Calculated properties

Formula, Space group, System, Theory, Remark, Result, lab value
AgGa2PSe2, I-4m2, -, DFT-PBEsol, doubtful: the gap is so narrow that the bands may be inverted, hole effective mass (harmonic mean over directions) 0.102 mₑ, -
laitakarite (Bi4Se3), R-3m, "+2.4% uniaxial strain along [0001], other dimensions held", r2SCAN+D3(BJ), -, E(ε) − E(0) 1.835 meV atom⁻¹; uniaxial normal stress (compression negative) 0.754 GPa, -
InBi, P4/nmm, -2.4% biaxial strain in the (100) plane, DFT-r2SCAN, doubtful, electronic DOS in a window of about ±0.2 eV centered on the Fermi energy 0.246 states/eV per atom; Fermi velocity averaged over the Fermi surface 6.248 10⁵ m/s; E(ε) − E(0) 4.462 meV atom⁻¹, -
gallium aluminum nitride (Ga2AlN3), Cm, Cm order with 50% unlike pairs, MACE-MPA-0 (machine-learned potential), -, average volume per atom 11.4 Å3/atom, -
Ti2MoAl3 intermetallic, Cmmm, -, DFT-r2SCAN, -, unit-cell edge length a 4.063 angstrom; lattice parameter b 10.94 angstrom; length of lattice vector c 4.212 angstrom; volumetric mass density 4.837 g/cm3; average nearest-neighbour interatomic distance 2.701 angstrom, -
AuPd2InSn4 intermetallic, P-3m1, -, MACE-MPA-0 (machine-learned potential), -, elastic constant C44 21.18 GPa; Poisson's ratio (Hill) 0.379; polycrystalline longitudinal sound velocity 3.211 km s⁻¹; polycrystalline shear wave velocity 1.419 km s⁻¹; Debye temperature Θ_D from the average sound velocity 166.8 K, -
barium yttrium silver oxide (Ba2YAgO4), P4/mmm, at 20 GPa, PET-OMat-S (machine-learned potential), -, average volume per atom 17.2 Å3/atom, -
ordered Be2MgSe0.5Te2.5, Cm, at 2 GPa, DFT-r2SCAN, -, unit-cell edge length a 13.57 angstrom; lattice parameter b 4.064 angstrom; length of lattice vector c 11.69 angstrom; volumetric mass density 4.585 g/cm3; average nearest-neighbour interatomic distance 2.412 angstrom; shortest center-to-vertex distance in the Te coordination polyhedron 2.384 angstrom, -
ZrNbRu2Co2, Imm2, -, PET-OMat-S (machine-learned potential), without LO-TO splitting, ω_max(Γ) 305 cm-1, -
RuCu3Al6 intermetallic, P3m1, -, WC, -, electronic DOS in a window of about ±0.2 eV centered on the Fermi energy 0.204 states/eV per atom, -
ordered Hf1.5Zr0.5NTe, P3m1, -, DFT-HSE06, -, ΔE_f -1.12 eV per atom, -
zirconium scandium boride (ZrScB4), P6/mmm, -, WC, -, electronic DOS in a window of about ±0.2 eV centered on the Fermi energy 0.246 states/eV per atom, -
ordered Cd0.6Mg0.4Te, R3m, +0.8% biaxial strain in the (0001) plane, DFT-PBEsol, -, calculated band gap E_g 1.05 eV, "Cd0.6Mg0.4Te (alloy, F-43m): band gap = 2.35 eV (film, 5 K)"
ScVNO, P4/mmm, on the lattice of LuVNO, DFT-HSE06, -, average nearest-neighbour interatomic distance 2.240 angstrom; mean Sc-site bond distance (CN = 6) 2.281 angstrom, -
gold chloride (AuCl3), P21/c, +1% biaxial strain in the (001) plane, evGW@r2SCAN, -, calculated lowest direct bandgap 4.598 eV, -
calcium tungsten manganese phosphide (CaWMnP2), I-4m2, -, DFT-HSE06, -, magnetic moment per atom 0.61 μB/atom, -
MnCr3Ga4, P4/mmm, -, PET-OMat-S (machine-learned potential), -, lowest zone-centre optic mode frequency (negative when imaginary) 83.61 cm-1, -
NaSbSeTe, R3m, -, DFT-r2SCAN, doubtful, hole effective mass (harmonic mean over directions) 0.549 mₑ, -
cesium nickel sulfide (CsNiS2), Immm, -, WC, -, calculated band gap E_g 0.00 eV, -
titanium sulfide (Ti2S3), R-3, "+3% uniaxial strain along [11-20], other dimensions held", DFT-HSE06, -, electronic DOS in a window of about ±0.2 eV centered on the Fermi energy 0.378 states/eV per atom; E(ε) − E(0) 7.857 meV atom⁻¹; uniaxial normal stress (compression negative) 4.549 GPa, -
ordered Ge0.5Sn0.5STe, P-3m1, on the lattice of HfSnS2Te2, rev-vdW-DF2, -, electronic DOS in a window of about ±0.2 eV centered on the Fermi energy 0.467 states/eV per atom, -
Ni5Ag3 intermetallic, Cmmm, -, SevenNet-0 (machine-learned potential), -, ΔE_f 0.24 eV per atom, -
H4MnBi3NS6, R3, -, DFT-PBEsol, -, elastic constant C44 22.92 GPa; largest local magnetic moment (spin contribution) 4.266 μB; Poisson's ratio (Hill) 0.261; polycrystalline longitudinal sound velocity 3.044 km s⁻¹; polycrystalline shear wave velocity 1.732 km s⁻¹; Debye temperature Θ_D from the average sound velocity 216.5 K, -
cubic inverse perovskite Ca3GeO, -, at 1 GPa, LAK, -, median optical transition energy E_med 2.399 eV, -